Calculated properties

At the r2SCAN level, a S_{As} center in Ag3As2K3 [R-3m, #166] (substitution level 1/8) shows a length of lattice vector a of 5.974 Å, a unit-cell parameter c of 21.36 Å, an average distance from the dopant site to its 3 nearest neighbors of 2.519 Å and a change in average atomic volume of -0.676 %. According to r²SCAN+D3(BJ), an isolated sheet of Pt3S3Se7V2 [Cm, #8] (layer count 1) has an average nearest-neighbor distance of 2.408 Å, a vertical distance between the top and bottom atoms of 3.496 Å, a length of lattice vector a of 3.560 Å and a b lattice parameter of 29.71 Å. According to r2SCAN, a (100) film of NbPd8 (about 8 Å thick ({110} on the underlying cubic axes), with Ag for the outermost Pd) has an E_vac − EF of 4.3 eV. According to LDA, a neutral Sb vacancy (next to 3 Al and 1 Ga) in Ga5Al2As5Sb2 [Cm] (42-atom cell, from the pure elements) (remark: doubtful: it includes the strain energy of another functional's geometry) has a formation energy E_f of 2.8 eV. According to r2SCAN, a Co_{W}^× center in Co4MoRh2W [Amm2, #38] (32-atom cell, μi = μi(pure element)) has a formation energy E_f of 0.7 eV. At the r2SCAN level, a Ti_{Sn} center in Cu3Sn [P63/mmc, #194] (substitution level 1/6) shows a length of lattice vector a of 5.458 Å, a unit-cell parameter c of 4.284 Å, an average distance from the dopant site to its 12 nearest neighbors of 2.666 Å and a change in average atomic volume of -1.577 %. According to HSE12s, the Ag2CuIn4 (001) surface [C2/m, #12] (16.2 Å thick layer) has a calculated band gap of 0.0 eV. At the PBEsol level, a V_{O}^× center (site 3 of 3) in KO3Ta [Cmmm, #65] (calculated in a cell of 30 atoms) (remark: doubtful: the moment doesn't fit the electron count, so bands are partly filled on this k-mesh) shows a calculated widest band gap in the vicinity of the Fermi level of 2.633 eV and a calculated E_gap (HOMO-LUMO) of 0.000 eV. In the lab, undoped KO3Ta (Pm-3m) shows a band gap of 3.5 eV (powder, diffuse reflectance). At the LDA level, the AgS2 (001) surface [Pa-3, #205] (12.2 Å thick layer) (remark: doubtful: it includes the strain energy of another functional's geometry) shows an E_surf of 0.4 J m-2. At the r2SCAN level, a Ga_{Sb}^× center in Ga2In3P4Sb [P1, #1] (calculated in a cell of 40 atoms) shows a mean outward displacement of first-shell atoms from the defect site of -0.132 Å and a displacement d_max of the most displaced host atom of 0.241 Å. At the DD-RSH-CAM level, CdS7SeZn7 [P3m1, #156] shows a calculated widest band gap in the vicinity of the Fermi level of 2.305 eV and a calculated E_gap (HOMO-LUMO) of 2.305 eV. At the r2SCAN level, the Pd5Te2 (001) surface [C2/m, #12] (11.8 Å thick layer) (remark: doubtful: a label or description may not fit the structure that was computed) shows an average nearest-neighbor distance of 2.713 Å, a film thickness measured between the outermost atomic centers of 10.24 Å and a shortest interatomic distance d_min of 2.677 Å. At the r2SCAN level, the La4SSe5 (100) surface [Immm, #71] (6.5 Å thick layer) shows an average nearest-neighbor distance of 2.881 Å, a film thickness measured between the outermost atomic centers of 4.657 Å and a shortest interatomic distance d_min of 2.842 Å. According to HISS, the Bi2O6U (11-20) surface [P-3m1, #164] (7.8 Å thick layer) has an ionisation energy of 6.3 eV. At the HSE06 level, Ca3La3Pd4 [C2, #5] shows a D(E) averaged from about 0.4 eV below to about 0.4 eV above EF of 0.606 states/eV per atom. At the PBEsol level, an I_{Te} center (4-fold site) in Ir3Te8 [R-3, #148] (substitution level 1/32) shows a substitution energy E_sub of 0.8 eV. At the rMS-RPBEl level, the CoMg4 (001) surface [C2/c, #15] (3.9 Å thick layer) shows a D(E) averaged from about 0.2 eV below to about 0.2 eV above EF of 0.637 states/eV per atom, a spin polarization around the Fermi energy of -15.76 % and a largest local spin magnetic moment μ_spin of 1.470 Bohr magnetons. At the SevenNet-0 (machine-learned potential) level, Au substituting for Mg (10-fold site) in BaMg8Al4 [I4/mmm] (1 in 32) shows a substitution energy E_sub of -1.3 eV. According to SevenNet-0 (machine-learned potential), AsBaO6V [P312, #149] has a lowest optical-branch frequency at the BZ center (negative for an imaginary mode) of 73.05 cm⁻¹. According to rev-vdW-DF2, a neutral N vacancy (site 3 of 4) in Al3N2As [P3m1] (36-atom cell, from the pure elements) (remark: doubtful: it includes the strain energy of another functional's geometry) has a formation energy E_f of 5.0 eV. At the r²SCAN+rVV10 level, Te substituting for Cl in a sheet of MnSn2O2Cl2 (1 in 10) (remark: not the ground state) shows an electron affinity (EA) of 4.9 eV. At the r2SCAN level, Co substituting for Pd (next to 4 Pd and 8 V) in V2Pd3 [I4/mmm] (1 in 15) shows a D(E) averaged from about 0.4 eV below to about 0.4 eV above EF of 0.907 states/eV per atom. According to LDA, the (100) surface of U2Ni2Sn [P4/mbm] (6.7 Å film) has a net spin moment of 0.4 μB per atom. According to HSE06, Au3Ga6Sr2 [P31m, #157] has a D(E) averaged from about 0.4 eV below to about 0.4 eV above EF of 0.352 states/eV per atom. According to r²SCAN+rVV10+SOC, a Zn_{Na} center in BGeNaO4 [I-4, #82] (substitution level 1/8) (remark: doubtful: it includes the strain energy of another functional's geometry) has a substitution energy E_sub of 4.0 eV. At the HSE06 level, the CaNbO3 (001) surface [Pnma, #62] (10.9 Å thick layer) shows an E_vac − EF of 2.8 eV. According to r2SCAN, the GeLaRu (100) surface [P4/nmm, #129] (17.2 Å thick layer) has an average nearest-neighbor distance of 2.637 Å, a film thickness measured between the outermost atomic centers of 15.82 Å and a shortest interatomic distance d_min of 2.465 Å. According to HSE06, the BBrMg2N2 (001) surface [C2/c, #15] (12.2 Å thick layer) has an average nearest-neighbor distance of 1.776 Å, a film thickness measured between the outermost atomic centers of 10.33 Å and a shortest interatomic distance d_min of 1.311 Å. According to r²SCAN+rVV10, the (110) surface of Fe5Co4Pd [P4/m] (9.0 Å film) has a calculated band gap of 0.0 eV. According to r2SCAN, a Ba_{K} center in Ag2KRb3Sb2 [Pm, #6] (substitution level 1/4) (remark: doubtful) has a substitution energy E_sub of 0.0 eV. At the PBEsol level, Au2SbSn [R-3m, #166] shows a D(E) averaged from about 0.2 eV below to about 0.2 eV above EF of 0.463 states/eV per atom, an average vF of 10.17 10⁵ m/s, a G_Hill of 16.69 GPa, a polycrystalline Young's modulus (Hill) of 47.18 GPa, a single-crystal elastic constant C11 of 119.5 GPa and a single-crystal elastic constant C12 of 69.50 GPa. At the HSE06 level, the OScTi (110) surface [P4/nmm, #129] (8.9 Å thick layer) shows an E_vac − EF of 3.2 eV.